When ZrCr2N3 (I4/mmm) is calculated with PET-OMat-S (machine-learned potential) (remark: not the ground state; without LO-TO splitting), the highest phonon wavenumber at q = 0 (without LO–TO splitting) is 593 cm⁻¹.

Experimentally, unstrained AgGaS2 (I-42d) has a highest zone-centre phonon of 368 cm⁻¹ (a transverse E mode). When chalcopyrite AgGaS2 (I-42d) (+3% biaxial strain in the (001) plane) is calculated with PET-OMat-S (machine-learned potential) (remark: without LO-TO splitting), the highest phonon wavenumber at q = 0 (without LO–TO splitting) is 331 cm⁻¹.

We ran r2SCAN+D4 on ordered CdS0.5Se0.5 (P4/mmm) (+1.6% uniaxial strain along [001], other dimensions held) (remark: without LO-TO splitting) and found that its highest phonon wavenumber at q = 0 (without LO–TO splitting) is 191 cm⁻¹.

When orthorhombic perovskite sodium tantalum oxide (Pnma) is calculated with PBEsol (remark: without LO-TO splitting), the highest phonon wavenumber at q = 0 (without LO–TO splitting) is 937 cm⁻¹.

When Ni3CoGe2Si2 (Pm) is calculated with PET-OMat-S (machine-learned potential) (remark: without LO-TO splitting), the highest phonon wavenumber at q = 0 (without LO–TO splitting) is 392 cm⁻¹.

We ran PBEsol on pyrite-type magnesium ditelluride (-1.5% biaxial strain in the (111) plane) (remark: without LO-TO splitting) and found that its highest phonon wavenumber at q = 0 (without LO–TO splitting) is 240 cm⁻¹.

We ran PBE on HfTi2CN2 (P-3m1) (remark: without LO-TO splitting) and found that its highest phonon wavenumber at q = 0 (without LO–TO splitting) is 605 cm⁻¹.

We ran SevenNet-l3i5 (machine-learned potential) on aluminium niobate (I-4m2) (remark: without LO-TO splitting) and found that its highest phonon wavenumber at q = 0 (without LO–TO splitting) is 646 cm⁻¹.

Measurements on unstrained AlP (F-43m) find a zone-centre TO phonon of 13.2 THz, or 440.3 cm⁻¹. We ran SevenNet-l3i5+D3(BJ) (machine-learned potential) on zinc-blende aluminium phosphide (F-43m) (+2.4% biaxial strain in the (110) plane, other dimensions held) (remark: without LO-TO splitting) and found that its highest phonon wavenumber at q = 0 (without LO–TO splitting) is 386 cm⁻¹.

We ran PET-OMat-S+D3(BJ) (machine-learned potential) on ordered Mg0.25Zn0.75O (I-42m) (-1.5% biaxial strain in the (100) plane) (remark: without LO-TO splitting) and found that its highest phonon wavenumber at q = 0 (without LO–TO splitting) is 546 cm⁻¹.

In the lab, CuInS2 (I-42d) shows a highest zone-centre phonon of 328 cm⁻¹ (infrared spectroscopy). We ran PBE on copper indium sulfide (Pmn21) (remark: without LO-TO splitting) and found that its highest phonon wavenumber at q = 0 (without LO–TO splitting) is 327 cm⁻¹.

We ran PBEsol on silver metagermanate (Pmmn) (remark: without LO-TO splitting) and found that its highest phonon wavenumber at q = 0 (without LO–TO splitting) is 796 cm⁻¹.

In experiments on C (diamond, Fd-3m), the highest zone-centre phonon is 1332 cm⁻¹ (single crystal, Raman). When carbon (R-3m) is calculated with LDA (remark: without LO-TO splitting), the highest phonon wavenumber at q = 0 (without LO–TO splitting) is 1612 cm⁻¹.

We ran rev-vdW-DF2 on tin(II) selenide (P4/nmm) (remark: without LO-TO splitting) and found that its highest phonon wavenumber at q = 0 (without LO–TO splitting) is 126 cm⁻¹.

Measurements on unstrained GaSb (zinc blende, F-43m) find a highest zone-centre phonon of 225.6 cm⁻¹ (Raman scattering). When wurtzite gallium antimonide (P63mc) (-1% biaxial strain in the (10-10) plane) is calculated with PET-OMat-S (machine-learned potential) (remark: without LO-TO splitting), the highest phonon wavenumber at q = 0 (without LO–TO splitting) is 214 cm⁻¹.

We ran PBEsol on Li2AuGe (F-43m) (remark: without LO-TO splitting) and found that its highest phonon wavenumber at q = 0 (without LO–TO splitting) is 384 cm⁻¹.

We ran PBE on calcite-type aluminum orthoborate (remark: without LO-TO splitting) and found that its highest phonon wavenumber at q = 0 (without LO–TO splitting) is 1223 cm⁻¹.

In the lab, WSSe (P3m1) shows a highest zone-centre phonon of 422 cm⁻¹ (film, 1 layer, 10 K, Raman). When WSSe (R3m) (+1.5% biaxial strain in the (0001) plane) is calculated with GFN1-xTB (tight binding) (remark: without LO-TO splitting), the highest phonon wavenumber at q = 0 (without LO–TO splitting) is 411 cm⁻¹.

When Pb3S2Se (Immm) (+1.5% uniaxial strain along [100]) is calculated with PBEsol (remark: without LO-TO splitting), the highest phonon wavenumber at q = 0 (without LO–TO splitting) is 200 cm⁻¹.

We ran MACE-MPA-0 (machine-learned potential) on TaScSr2O6 (Amm2) (remark: without LO-TO splitting) and found that its highest phonon wavenumber at q = 0 (without LO–TO splitting) is 786 cm⁻¹.

When SnInAg2 (Cmmm) is calculated with PBE (remark: without LO-TO splitting), the highest phonon wavenumber at q = 0 (without LO–TO splitting) is 148 cm⁻¹.

We ran MACE-MPA-0 (machine-learned potential) on a nanosheet of GeBi2Te4 (+1.6% biaxial strain in its plane) (remark: without LO-TO splitting) and found that its highest phonon wavenumber at q = 0 (without LO–TO splitting) is 183 cm⁻¹.

When Ge0.25Si0.75 (diamond-type random alloy, Fd-3m) is measured, the highest zone-centre phonon is 502 cm⁻¹ (film, 300 K, Raman scattering). When ordered Ge0.25Si0.75 (P3m1) (+0.8% uniaxial strain along [0001]) is calculated with PBE (remark: without LO-TO splitting), the highest phonon wavenumber at q = 0 (without LO–TO splitting) is 479 cm⁻¹.

When AgZr2 (I4/mmm) is calculated with r2SCAN (remark: without LO-TO splitting), the highest phonon wavenumber at q = 0 (without LO–TO splitting) is 206 cm⁻¹.

In experiments on unstrained CoSi (P213), the highest zone-centre phonon is 420 cm⁻¹ (single crystal, infrared reflectivity). We ran GFN1-xTB (tight binding) on B20 cobalt monosilicide (-1% biaxial strain in the (001) plane) (remark: without LO-TO splitting) and found that its highest phonon wavenumber at q = 0 (without LO–TO splitting) is 429 cm⁻¹.

When WSTe (R3m) is calculated with optB88-vdW (remark: without LO-TO splitting), the highest phonon wavenumber at q = 0 (without LO–TO splitting) is 381 cm⁻¹.

We ran r2SCAN on hcp aluminum (P63/mmc) (+0.5% biaxial strain in the (0001) plane) (remark: without LO-TO splitting) and found that its highest phonon wavenumber at q = 0 (without LO–TO splitting) is 334 cm⁻¹.

When BiSb (R3m) (+3% biaxial strain in the (11-20) plane) is calculated with PET-OMat-S (machine-learned potential) (remark: without LO-TO splitting), the highest phonon wavenumber at q = 0 (without LO–TO splitting) is 108 cm⁻¹.

When HfPtS4 (P2/m) (-0.75% biaxial strain in the (100) plane) is calculated with SevenNet-0+D3(BJ) (machine-learned potential) (remark: without LO-TO splitting), the highest phonon wavenumber at q = 0 (without LO–TO splitting) is 342 cm⁻¹.

When SrAl2PbO6 (R32) is calculated with MACE-MPA-0 (machine-learned potential) (remark: without LO-TO splitting), the highest phonon wavenumber at q = 0 (without LO–TO splitting) is 678 cm⁻¹.

When ε-iron is calculated with SevenNet-0 (machine-learned potential) (remark: without LO-TO splitting), the highest phonon wavenumber at q = 0 (without LO–TO splitting) is 218 cm⁻¹.

We ran PBE+D3(BJ) on LiTi3S6 (P-3m1) (remark: without LO-TO splitting) and found that its highest phonon wavenumber at q = 0 (without LO–TO splitting) is 433 cm⁻¹.